Computed values

crystal & space group & system & experimental value & functional & result \\
\hline
CsI2 & C2/m & - & - & HSEsol & calculated bandgap 2.46 eV \\
monoclinic AuBiSn2 & C2/m & - & - & r²SCAN & cell length a 7.461 Å; lattice parameter b 4.276 Å; c-axis lattice parameter 7.160 Å; D_calc 9.963 g/cc; mean NN distance 2.922 Å; average distance from Bi to its 6 nearest neighbors 3.158 Å \\
rhombohedral strontium tungstate (SrWO4) & R-3m & - & SrWO4 (I41/a): formation enthalpy = -2.832 eV/atom (298 K, Barin's thermochemical tables) & r²SCAN & formation enthalpy -2.54 eV atom⁻¹ \\
orthorhombic CuO8PtRu2 & Immm & - & - & r²SCAN & lowest q = 0 optical phonon frequency ν_opt (minus sign if imaginary) 62.49 cm⁻¹ \\
CdS & P3221 & - & CdS (P63mc): electron mobility = 0.03 m²/(V s) (300 K, drift mobility, intrinsic), electron mobility = 265 cm²/(V s) (in the basal plane, 295 K, drift mobility, time of flight); CdS (phase not stated): electron mobility = 350 cm²/(V s) (300 K, zincblende and wurtzite not distinguished) & PBEsol on HSE06 bands with spin–orbit coupling & orientation-averaged electron mobility at 300 K 247.2 cm²/(V s); mobility of electrons within the basal plane at T = 300 K 238.2 cm²/(V s); electron mobility μ_e in the c direction at 300 K 265.1 cm²/(V s) \\
HgZnS2 & Cm & - & - & r²SCAN+rVV10 & average electron effective mass 0.11 m_e \\
LaAgMg5 & P4/mmm & - & - & WC & calculated bandgap 0.00 eV \\
rhombohedral sodium gallate (NaGaO2) & R-3m & - & - & HSE06 & optical transition energy (median) 9.096 eV \\
orthorhombic PdPtRhZr & Pmmm & - & - & optB88-vdW & calculated bandgap 0.00 eV \\
cinnabar (mercury sulfide) & - & under biaxial strain of +2% in the (0001) plane & unstrained HgS (cinnabar (α, hexagonal), P3121): electron mobility = 45 cm²/(V s) & PBEsol on HSE06 bands with spin–orbit coupling & orientation-averaged electron mobility at 300 K 42.19 cm²/(V s); electron mobility at 300 K averaged over directions in the strained plane 34.53 cm²/(V s); cross-plane electron mobility (normal to the strained plane, 300 K) 57.50 cm²/(V s) \\
tetragonal Al2Fe3Ga & P4/mmm & under biaxial strain of -3.6% in the (001) plane & - & v2-sregTM & density of states N(E) averaged over approximately E_F ± 0.2 eV 0.904 states/eV per atom; spin polarisation in the vicinity of the Fermi level -73.83 %; max. atomic spin moment m_s 0.837 μB \\
tetragonal AsO5Ta & P4/nmm & - & - & PBEsol & average volume per atom 12.8 Å³/atom \\